DFT results

hexagonal ruthenium monoboride (P$\bar{6}$m2) was studied in r2SCAN, where its near-Fermi-level density of states (DOS, window half-width ≈ 0.2 eV) equals 0.260 states/eV per atom and its mean Fermi velocity ⟨v$_F$⟩ equals 7.009 10⁵ m/s.

rhombohedral Al$_4$PAsSb$_2$ (R3m) was studied in PBEsol, where its bulk elastic modulus equals 63 GPa.

Within HSE06, Ag2ZnGeS2Te2 (Fmm2) (remark: doubtful: the gap is so narrow that the bands may be inverted) is found to have a direction-averaged hole mass m$_h$ (harmonic mean) of 0.464 m0.

YNiAgZn (R3m) was studied in HSE06, where its mean atomic volume equals 18.5 Å3/atom.

Within PET-OMat-S (machine-learned potential), monoclinic Ba$_4$Mg$_3$ZnAl$_2$ (Cm) is found to have a ΔH$_f$ of -0.10 eV atom⁻¹.

Al5As2P3 (R3m) was studied in HSE06, where its calculated VBM–CBM gap equals 1.96 eV.

In experiments on unstrained Nb2C (Mo2C type, P-3m1), the density is 7.85 g/cm³ (x-ray). In experiments on unstrained Nb2C (Mo2C type, pseudohexagonal, P-3m1), a = 3.128, c = 4.974 Å. Within r2SCAN, trigonal diniobium carbide (P$\bar{3}$m1) (+1.6% (10$\bar{1}$0) biaxial strain) is found to have a cell parameter along the c axis of 5.060 Å, a mass per unit volume of 7.613 g/cm^3, a ⟨d$_{NN}$⟩ of 2.186 Å, a smallest first-neighbour distance of niobium of 2.186 Å, a longest Nb bond length in the first coordination shell of 2.217 Å and an out-of-plane strain ε$_⊥$ for the (10$\bar{1}$0) orientation of -1.258 %.

monoclinic KAlS$_2$ (C2) was studied in HSE06+BSE, where its refractive index at λ = 589 nm from the Bethe–Salpeter equation equals 2.006.

Within r2SCAN, monoclinic WAlO$_4$ (C2/m) (-0.5% (010) biaxial strain) (remark: without LO-TO splitting) is found to have a highest phonon wavenumber at q = 0 (without LO–TO splitting) of 907 cm-1.

rhombohedral Zr$_2$AlN (R$\bar{3}$m) was studied in PET-OMAD-S (machine-learned potential) (remark: without LO-TO splitting), where its highest phonon wavenumber at q = 0 (without LO–TO splitting) equals 537 cm-1.

WPtRh (P4/nmm) was studied in GAM, where its mean atomic volume equals 15.3 Å3/atom.

Within PBEsol, hexagonal Ca$_3$Sr$_3$As$_4$P$_2$ (P$\bar{6}$2m) is found to have a C33 of 76.28 GPa, a C44 of 31.34 GPa, a Poisson's ratio (Voigt–Reuss–Hill average) of 0.252, a v$_L$ (polycrystal) of 4.733 km s⁻¹, a speed of sound (shear waves, polycrystal) of 2.724 km s⁻¹ and a θ$_D$ from the mean sound velocity of 300.7 K.

Within PBEsol, BeCdSi2Bi4 (I-4) is found to have a mean atomic volume of 29.8 Å3/atom.

In experiments on Pt3Mg (P4/mmm), the volume is 14.00 Å³/atom (diffraction). Cu3Au-type Pt$_3$Mg was studied in PET-MAD-S 1.6 (machine-learned potential), where its mean atomic volume equals 15.2 Å3/atom.

Experimentally, Zn2GeO4 (R-3) has a highest zone-centre phonon of 802 cm⁻¹ (micro-Raman). Zn2GeO4 (Imma) was studied in r2SCAN (remark: without LO-TO splitting), where its highest phonon wavenumber at q = 0 (without LO–TO splitting) equals 702 cm-1.

In the lab, CuNiO2 (phase not stated) shows a band gap of 2.4 eV (sol-gel film on p-Si). monoclinic CuNiO$_2$ (C2/m) (-1% (001) biaxial strain) was studied in HSE06 (remark: doubtful), where its calculated VBM–CBM gap equals 2.37 eV.

VIrCo (P63/mmc) (-0.75% biaxial strain in the (0001) plane) was studied in SG4, where its mean atomic volume equals 12.0 Å3/atom.

trigonal ordered In$_{0.25}$Ga$_{0.75}$P (P3m1) was studied in ωB97X (remark: doubtful: the run may have ended in a false, metastable or unconverged electronic or spin state), where its calculated minimum vertical band gap equals 5.983 eV.

Within LDA, orthorhombic Ca$_2$SnTe$_3$ (Immm) is found to have a speed of sound (shear waves, polycrystal) of 2.218 km s⁻¹ and a θ$_D$ from the mean sound velocity of 235.4 K.

tetragonal InAu$_5$Al (P4/mmm) was studied in PET-OMat-S (machine-learned potential), where its ΔH$_f$ equals -0.24 eV atom⁻¹.

trigonal Sn$_3$S$_4$Se$_2$ (P3m1) was studied in LAK (remark: doubtful: it includes the strain energy of another functional's geometry), where its ΔH$_f$ equals -0.44 eV atom⁻¹.

Within HSE06, orthorhombic Rb$_2$NbCl$_3$F (Immm) is found to have a lowest Γ-point phonon frequency excluding acoustic modes (imaginary reported as negative) of 18.06 cm-1.

cubic barium iron tantalate (Fm$\bar{3}$m) was studied in PBEsol+U+SOC (remark: not the ground state), where its magnetic moment equals 0.50 μB/atom.

Within r2SCAN, hexagonal KInO$_2$ (P6$_3$/mmc) (+1% (11$\bar{2}$0) biaxial strain) is found to have a mean atomic volume of 14.7 Å3/atom.

tetragonal Sr$_2$AuO$_4$ (I4/mmm) was studied in r2SCAN, where its mean atomic volume equals 14.8 Å3/atom.

rhombohedral Li$_2$MgHgF$_6$ (R3) (+1% [0001] uniaxial strain) was studied in r2SCAN, where its lowest Γ-point phonon frequency excluding acoustic modes (imaginary reported as negative) equals 99.82 cm-1, its average electronic part of the relative permittivity equals 2.388, its mean long-wavelength refractive index equals 1.545 and its refractive index difference n$_e$ − n$_o$ equals -0.015.

rhombohedral CdPbF$_6$ (R$\bar{3}$) (at the lattice parameters of CdRhF$_6$) was studied in HSE06, where its calculated minimum vertical band gap equals 4.539 eV.

Within HISS, tetragonal TiMo$_2$N (P4/nmm) is found to have a mean atomic volume of 12.5 Å3/atom.

Within LDA (VWN), tetragonal TaW$_2$Nb$_2$ (I4/mmm) is found to have a near-Fermi-level density of states (DOS, window half-width ≈ 0.2 eV) of 0.837 states/eV per atom.

orthorhombic CdHg$_2$ZnS$_4$ (Amm2) was studied in PBEsol+U (remark: doubtful: the gap is so narrow that the bands may be inverted), where its effective mass of electrons equals 0.05 m0.

Within optB86b-vdW+SOC, Cu3Au-type PtNi$_3$ is found to have a near-Fermi-level density of states (DOS, window half-width ≈ 0.2 eV) of 1.704 states/eV per atom, a largest atomic spin magnetic moment of 0.628 Bohr magnetons and a maximum absolute site-resolved orbital moment m$_{orb}$ of 0.099 Bohr magnetons.

orthorhombic TaW$_3$Ni$_2$ (Fmm2) was studied in LDA, where its near-Fermi-level density of states (DOS, window half-width ≈ 0.2 eV) equals 0.869 states/eV per atom.